Superconducting temperature, by material and method

C15 ZrW2. Calculations give 0 K with Eliashberg theory (on r2SCAN's linear response, with PBEsol's spin-orbit correction), by isotropic Eliashberg theory, 0 K with isotropic Eliashberg theory in PBEsol, 0 K with PBEsol+SOC, 0 K with DFT (r2SCAN) and 0 K with anisotropic Eliashberg theory in PBEsol. Experiment gives 2.16 K.

alpha-Al. Calculations give 0.3 K with isotropic Eliashberg theory in r2SCAN, 0.38 K with r2SCAN, by McMillan's formula, 0.32 K with DFT (r2SCAN) and 0.38 K with r2SCAN, by Allen and Dynes formula. Experiment gives 1.2 K (bulk).

B2 ScCu. Calculations give 0.83 K with r2SCAN, by Allen and Dynes formula, 0.5 K with anisotropic Eliashberg theory in PBEsol, 0.67 K with DFT (r2SCAN), 0.4 K with isotropic Eliashberg theory in PBEsol and 0.81 K with r2SCAN, by McMillan's formula. Experiment gives 0.47 K (CsCl type).

MgHg2 (I4/mmm). Calculations give 0.3 K with isotropic Eliashberg theory in PBEsol, 0.4 K with anisotropic Eliashberg theory in PBEsol, 1 K with anisotropic Eliashberg theory in r2SCAN and 0.9 K with isotropic Eliashberg theory in r2SCAN. Experiment gives 4 K (tI6 (MoSi2)).

pyrite-type RhSe2. Calculations give 9.6 K with isotropic Eliashberg theory in PBEsol and 10.6 K with anisotropic Eliashberg theory in PBEsol. Measurements give 6 K (C2).

AlB2-type NbB2 (P6/mmm). Calculations give 12.4 K with isotropic Eliashberg theory in r2SCAN, 14 K with r2SCAN, by McMillan's formula, 14 K with r2SCAN, by Allen and Dynes formula, 13.1 K with anisotropic Eliashberg theory in r2SCAN, 8.6 K with isotropic Eliashberg theory in PBEsol, 12 K with DFT (r2SCAN) and 9.2 K with anisotropic Eliashberg theory in PBEsol. Experiment gives 0.62 K (conflicting reports), 0.6 K (AlB2 type) and 5.2 K (AlB2 type).

La3Ga (Pm-3m). Calculations give 11.6 K with isotropic Eliashberg theory in PBEsol, 16.1 K with anisotropic Eliashberg theory in r2SCAN, 16 K with DFT (r2SCAN), 16.1 K with isotropic Eliashberg theory in r2SCAN, 16 K with r2SCAN, by Allen and Dynes formula, 11.7 K with anisotropic Eliashberg theory in PBEsol and 11 K with r2SCAN, by McMillan's formula. In the lab it is 5.84 K (Cu3Au type).

bcc Nb. Calculations give 17 K with DFT (r2SCAN), 16.5 K with isotropic Eliashberg theory in r2SCAN, 14 K with r2SCAN, by McMillan's formula, 16.8 K with anisotropic Eliashberg theory in r2SCAN and 16 K with r2SCAN, by Allen and Dynes formula. Experiment gives 9.25 K (RRR = 100), 9.2 K (bcc), 9.3 K (wire) and 9.26 K (zero magnetic field).

CaNiBN (P4/nmm). Calculations give 0.3 K with isotropic Eliashberg theory in r2SCAN and 0.7 K with anisotropic Eliashberg theory in r2SCAN. Experiment gives 2.2 K (synthesized at high pressure).

ThPb3 (Pm-3m). Calculations give 3.9 K with isotropic Eliashberg theory in r2SCAN and 3.9 K with anisotropic Eliashberg theory in r2SCAN. Experiment gives 5.55 K.

LaAgSb2 (P4/nmm). Calculations give 0 K with PBEsol+SOC and 0 K with DFT (r2SCAN). Measurements give 0.27 K (within the charge-density-wave state, by relaxation calorimetry, on a single crystal).

PdIn (Pm-3m). Calculations give 0.64 K with r2SCAN, by Allen and Dynes formula, 0.8 K with isotropic Eliashberg theory in PBEsol, 0.63 K with r2SCAN, by McMillan's formula, 1.1 K with anisotropic Eliashberg theory in PBEsol and 0.55 K with DFT (r2SCAN). In the lab it is 0.7 K (B2).

Pd7P3 (R-3). Calculations give 0.91 K with PBEsol, by McMillan's formula, 0.93 K with PBEsol, by Allen and Dynes formula and 0.75 K with DFT (PBEsol). Measurements give 0.7 K (α, rhombohedral).

maldonite (Au2Bi). Calculations give 3.1 K with r2SCAN, by Allen and Dynes formula, 0.77 K with PBEsol+SOC, by Allen and Dynes formula, 0.4 K with isotropic Eliashberg theory in PBEsol, 2.8 K with DFT (r2SCAN), 0.67 K with PBEsol+SOC, 2.9 K with r2SCAN, by McMillan's formula, 0.4 K with anisotropic Eliashberg theory in PBEsol and 0.75 K with PBEsol+SOC, by McMillan's formula. Measurements give 1.8 K, 1.84 K (C15), 1.7 K (roughly, by resistivity and heat capacity, on a single crystal) and 1.74 K.

ZrRhSi (Pnma). Calculations give 2.7 K with DFT (r2SCAN), 3 K with r2SCAN, by McMillan's formula and 3.1 K with r2SCAN, by Allen and Dynes formula. Experiment gives 10.5 K (Co2P type).

LiIrGa2 (Fm-3m). Calculations give 3.7 K with isotropic Eliashberg theory in PBEsol and 3.9 K with anisotropic Eliashberg theory in PBEsol. Experiment gives 2.94 K (by heat capacity, on a polycrystal).